r2SCAN predicts that BeO6 [I-42d] has a mass per unit volume of 0.99 g/cm^3, an energy above the convex hull of competing phases of 477 meV atom⁻¹ and a cohesive energy of 3.34 eV atom⁻¹. r2SCAN predicts that Nb3Mn3BeSi2 [P-62m] has an average volume per atom of 14 A^3/atom. r2SCAN predicts that Fe4Rh3Ir9 [Pm-3n, no. 223] has a shear modulus G of 156 GPa and a Young's modulus of 396 GPa. r2SCAN predicts that TiAg5Hg [P2/m, no. 10] (remark: the magnetic order is undecided) has a largest site-resolved magnetic moment of 1.01 μB, a magnetization of 0.00 T, a magnitude of the spin polarization at the Fermi level of 0.00 % and an energy of the lowest non-ferromagnetic order relative to the ferromagnetic state of -3 meV per magnetic atom. r²SCAN+rVV10 predicts that BaSeS2 [P-42_1m, no. 113] has a shear modulus G of 28 GPa and a Young's modulus of 68 GPa. r2SCAN gives Ga [R-3m] (no spin) a formation energy from the elements of 0.1 eV atom⁻¹. r2SCAN predicts that GeMo2N4 [Amm2, no. 38] has a formation energy from the elements of -0.4 eV atom⁻¹. r2SCAN gives Cu2Ge2O5 [P-1, no. 2] a mass per unit volume of 5.33 g/cm^3, an energy above the convex hull of competing phases of 72 meV atom⁻¹ and a cohesive energy of 4.62 eV atom⁻¹. r2SCAN gives BaSrCrRuO6 [P6_3mc, no. 186] an average volume per atom of 13 A^3/atom. When BiNbO4 (P-1) is measured, the optical gap is 3.36 eV (at an unstated temperature, by diffuse reflectance, on a polycrystal). HSE06 gives BiNbO4 [P-1] a calculated VBM–CBM gap of 3.9 eV. r²SCAN+U predicts that CoZrRuO6 [P-31c, no. 163] has an average volume per atom of 11 A^3/atom. r2SCAN gives ZnTi4N3 [P63/mmc] (plane: (0 0 1), along: 1 0 0) a peak shear stress of the perfect crystal on (001) along the a axis of 6.0 GPa and a shear strain γ at the maximum of the stress–strain curve of 8 %.